compound  symmetry  theory  remark  formation energy from the elements [eV/atom]  measured
wurtzite InN  -  HSEsol  -  -0.02  formation enthalpy -17 kJ/mol
monoclinic K₂AgIn₃Se₆  C2/c  B3LYP  -  -0.94  -
α-As₂Te₃  C2/m  rVV10  -  0.00  formation enthalpy -37.7 kJ/mol (monoclinic, 298.15 K)
orthorhombic SmCrO₃  -  RPBE  -  -2.58  -
orthorhombic PrLuSe₃  Cmcm  BEEF-vdW  -  -1.86  -
perovskite YTiO₃  Pnma  rVV10  -  -3.43  -
L21 Ni₂TaAl  -  r²SCAN  -  -0.47  -
tetragonal KIO₄  I4₁/a  BLYP  -  -0.62  formation enthalpy -0.807 eV/atom (298 K)
AuCu3-type LaPd₃  -  optB86b-vdW  -  -0.82  -
alpha-NiS  P6₃/mmc  B3LYP  -  -0.65  formation enthalpy -92.8 kJ/mol (NiAs type, 298 K)
gadolinium orthoferrite (GdFeO₃)  -  r²SCAN  -  -2.77  formation enthalpy -1370 kJ/mol (compiled experimental thermochemistry)
chalcopyrite AgAlSe₂  -  LAK  -  -0.76  -
scheelite-type CaMoO₄  I4₁/a  revPBE+D3  -  -2.48  formation enthalpy -369.5 kcal/mol (298 K)
tetragonal Mn₃Ta₂O₈  I4₁/a  optB86b-vdW  -  -2.31  -
Zr5Pb3  P63/mcm  B3LYP  -  -0.29  formation enthalpy -404.8 kJ/mol (high-temperature direct synthesis calorimetry)
Heusler Ru₂MnGe  -  GGA-PBE  -  -0.24  -
rhombohedral CrBr₃  R-3  SCAN  -  -1.09  formation enthalpy -432.6 kJ/mol (298.15 K)
hexagonal Ba₄Ge₃S₉Cl₂  P6₃  r2SCANh  -  -1.64  -
spinel CoCr2O4  Fd-3m  r2SCAN+D4  -  -2.18  formation enthalpy -1430 kJ/mol (298 K, thermochemical tables)
orthorhombic RhGe  Pnma  RPBE  -  -0.52  formation enthalpy -110 kJ/mol (by direct synthesis calorimetry)
pyrochlore Nd₂Zr₂O₇  -  rev-vdW-DF2  -  -3.63  formation enthalpy -4122 kJ/mol (298 K)
tetragonal RhSn₂  I4/mcm  HSEsol  -  -0.56  -
layered perovskite Sr₂TiO₄  -  BEEF-vdW, with its ensemble's spread  -  -3.11  formation enthalpy -2309.2 kJ/mol (298 K)
magnesiochromite (MgCr₂O₄)  -  rev-vdW-DF2  -  -2.37  formation enthalpy -1771.1 kJ/mol (298 K)
orthorhombic CsVO₃  Pbcm  GGA-PBE  it relaxed far from the starting structure  -2.38  -
chalcopyrite AgInSe2  I-42d  r2SCANh  -  -0.58  formation enthalpy -0.6265 eV/atom
cubic K₂Te  Fm-3m  r2SCANh  -  -1.25  -
orthorhombic Ga₂Sn₂S₅  Pna2₁  optB88-vdW  -  -0.67  -
delta-NaAsSe₂  -  GGA-PBEsol  -  -0.51  -
triclinic BaPd(IO₃)₄  P1  PBE0  -  -0.62  -
BaIn2O4  P21/c  r2SCAN+rVV10  -  -2.22  -
zinc-blende ZnSe  F-43m  HSE  -  -0.88  formation enthalpy -0.8447 eV/atom (298 K)